Calculated properties

We ran HSE06 on Sc2Sb2Se3Te3 in #44 and found that its calculated band gap is 0.00 eV. We ran r2SCAN on CoFePdNi in #10 (remark: doubtful: the cell isn't fully relaxed) and found that its bulk modulus is 181 GPa. We ran PBEsol+SOC on Na3CrH6 in #12 and found that its largest spin moment on one atom is 2.839 μB and its largest orbital moment on one atom, in size is 0.015 μB. When Ti2Cl3Br3 in Amm2 (+3% biaxial strain in the (010) plane, other dimensions held) is calculated with PBEsol+DMFT, the largest lasting moment of a d shell in the paramagnet is 0.656 μB, the largest instantaneous moment of a d shell is 1.453 μB and the mass enhancement of the quasiparticles is 1.812. We ran DSH on C32H16B2Co2O8 in #2 (+2.4% uniaxial strain along [100]) and found that its calculated band gap is 4.33 eV. We ran r2SCAN on Hf3Co2Li3 in #189 and found that its volume is 16.7 Å³ per atom. When TiN in I4/mmm is calculated with PBEsol, the volume is 9.3 Å³ per atom. Measurements on TiN (Fm-3m) find a volume of 9.49 Å³/atom (diffraction). When ZnAl2O4 spinel in Fd-3m is calculated with PET-MAD-S 1.6 (machine-learned potential), the volume is 9.4 Å³ per atom. When ZnAl2O4 (Fd-3m) is measured, the volume is 9.44 Å³/atom (diffraction). When RhBO3 in R-3c is calculated with LDA (remark: doubtful: it includes the strain energy of another functional's geometry), the formation energy is -1.85 eV per atom. We ran r2SCAN on Si7C in #6 (at 7.5 GPa) and found that its longest distance from C to its first shell of neighbours is 2.036 Å and its change in volume is -5.947 %. When Ta2Ir5RuGe4 in I4/mmm (+0.8% biaxial strain in the (001) plane) is calculated with PET-MAD-S 1.6 (machine-learned potential), the volume is 14.8 Å³ per atom. We ran HSE06 on Ti2Pd2GaSb in #25 and found that its calculated band gap is 0.74 eV. When YSeF in #12 is calculated with SevenNet-0+D3(BJ) (machine-learned potential), the shear modulus (Hill average) is 22.09 GPa, the Young's modulus (Hill average) is 59.48 GPa and the Poisson's ratio (Hill average) is 0.346. When Al4Sb3Se in #65 is calculated with WC, the density of states within about 0.2 eV of the Fermi level is 0.413 states/eV per atom. We ran HSE06 on KPdF3 in #221 and found that its calculated band gap is 0.00 eV. When La2PdAuAg4 in #1 (P1 order with 33% unlike pairs) is calculated with r2SCAN, the density of states within about 0.4 eV of the Fermi level is 0.397 states/eV per atom and the energy relative to the C2 order is 1.412 meV/atom.